First-principles data

C4 Ge3 Pb1 (P3m1) | PBE+D3(BJ) | theoretical density: 6.103 g/cm³ | mean nearest-neighbour distance: 1.969 Å | unit-cell parameter a: 3.278 Å | lattice parameter c: 13.83 Å | average Pb-site bond length (3 nearest neighbors): 2.327 Å
Ag1 Au1 Mg2 Zn2 (P-6m2) | PBE | theoretical density: 7.579 g/cm³ | mean nearest-neighbour distance: 2.731 Å | unit-cell parameter a: 4.527 Å | lattice parameter c: 5.977 Å | average Mg-site bond length (14 nearest neighbors): 3.008 Å
O4 Ti1 V1 (Cmmm) | PBE | theoretical density: 4.361 g/cm³ | mean nearest-neighbour distance: 1.933 Å | unit-cell parameter a: 6.507 Å | b-axis lattice constant: 6.566 Å | lattice parameter c: 2.902 Å | average V-site bond length (6 nearest neighbors): 1.937 Å
ZnSn5Se6 (Cmm2) | LDA | theoretical density: 6.286 g/cm³ | mean nearest-neighbour distance: 2.743 Å | unit-cell parameter a: 7.261 Å | b-axis lattice constant: 21.20 Å | lattice parameter c: 3.888 Å | average Zn-site bond length (4 nearest neighbors): 2.503 Å
Al5 Ti3 (Pmmm) | r²SCAN | theoretical density: 3.654 g/cm³ | mean nearest-neighbour distance: 2.752 Å | unit-cell parameter a: 3.901 Å | b-axis lattice constant: 4.020 Å | lattice parameter c: 8.070 Å | average Ti-site bond length (12 nearest neighbors): 2.825 Å
spinel CdAl2O4 (Fd-3m) | r²SCAN | theoretical density: 5.190 g/cm³ | mean nearest-neighbour distance: 1.965 Å | unit-cell parameter a: 8.385 Å | average Al-site bond length (6 nearest neighbors): 1.940 Å
As1 Ba1 F1 Zn1 (P4/nmm) | r²SCAN | theoretical density: 5.753 g/cm³ | mean nearest-neighbour distance: 2.607 Å | unit-cell parameter a: 4.232 Å | lattice parameter c: 9.559 Å | average Zn-site bond length (8 nearest neighbors): 2.788 Å; vs measured: a = 4.235, c = 9.543 Å (powder XRD)
Co1 Lu2 O6 Ti1 (Fm-3m) | PBEsol | theoretical density: 8.705 g/cm³ | mean nearest-neighbour distance: 2.021 Å | unit-cell parameter a: 7.499 Å | average Lu-site bond length (12 nearest neighbors): 2.651 Å